Simulation summary

Task: estimate the SCAN+rVV10 result for MnHgTe2 (R-3m, No. 166) (spins up-up-down-down).
Answer: magnetic moment 0.00 μB/atom

Task: estimate the LAK result for ordered In0.75Al0.25P0.5Sb0.5 (Cm, No. 8) (remark: doubtful: it includes the strain energy of another functional's geometry).
Answer: ΔH_f -0.34 eV per atom

Q: What does DFT-PBEsol give for YLuFe2CGe2 (Cm, No. 8)?
A: The ΔH_f is -0.68 eV per atom.

Q: What does DFT-r2SCAN give for Nb2W2CN2 (C2, No. 5) (C2 order)?
A: The density of states within about 0.4 eV of the Fermi energy is 0.332 states/eV per atom and the relative energy vs. Imm2 ordering is -14.04 meV atom⁻¹.

Q: What does DFT-PBEsol give for fluorite-type americium(IV) oxide (+0.75% biaxial strain in the (001) plane) (remark: doubtful)?
A: The density of states within about 0.2 eV of the Fermi energy is 0.974 states/eV per atom, the ⟨v_F⟩ is 1.884 10⁵ m/s and the spin polarisation of the electronic states near the Fermi level is 100 %.

Q: What does DFT-HSE06 give for InBi (P4/nmm) (+2.4% biaxial strain in the (110) plane, other dimensions held)?
A: The calculated band-gap energy is 0.00 eV.

Q: What does M06-SX give for Cd2Mg4Se3Te3 (P3m1, No. 156)?
A: The calculated band-gap energy is 1.69 eV.

Task: estimate the DFT-r2SCAN result for C6H16I2N2Pd (C2/c, No. 15) (at 2 GPa) (remark: doubtful).
Answer: directionally averaged hole effective mass (harmonic mean) 1.825 mₑ

Task: estimate the DFT-r2SCAN result for hcp elemental gallium.
Answer: theoretical density 6.459 g cm⁻³, nearest-neighbor distance averaged over all atoms 2.882 Å, a-axis length 2.882 Å, lattice constant c 4.986 Å and closest interatomic contact involving gallium 2.882 Å
In the lab, Ga (orthorhombic, Cmce) shows a density of 5.904 g/cm³.

Q: What does DFT-PBEsol give for Ag2CdSnSSe3 (Aem2, No. 39)?
A: The ΔH_f is -0.27 eV per atom.

Q: What does DFT-PBEsol give for pyrite-type iridium(IV) oxide?
A: The average volume per atom is 9.6 Å³ per atom.
As measured, IrO2 (P42/mnm) has a volume of 10.68 Å³/atom (diffraction).

Q: What does DFT-r2SCAN give for ordered Hg0.5Zn0.5Se (P6_3mc, No. 186)?
A: The C33 is 104.0 GPa, the C44 is 17.53 GPa, the ν_VRH is 0.343, the longitudinal acoustic velocity (polycrystalline average) is 3.469 km/s, the polycrystalline shear wave velocity is 1.694 km/s and the elastic Debye temperature θ_D is 191.4 K.

Task: estimate the PET-OMat-S (machine-learned potential) result for Cu4RuAl5 (P4/mmm).
Answer: ΔH_f -0.32 eV per atom

Q: What does PET-OMAD-S (machine-learned potential) give for Pd3ZnO6 (Cmmm, No. 65) (-1.5% uniaxial strain along [010], other dimensions held)?
A: The total energy per atom referenced to zero strain is 2.583 meV atom⁻¹ and the uniaxial stress (tension positive) is -5.128 GPa.

Task: estimate the LAK result for Ag2CdSnS2Se2 (Aem2).
Answer: calculated band-gap energy 0.00 eV

Task: estimate the PET-OMAD-S (machine-learned potential) result for Pb2Ge3HgTe6 (C2/m, No. 12).
Answer: average volume per atom 28.4 Å³ per atom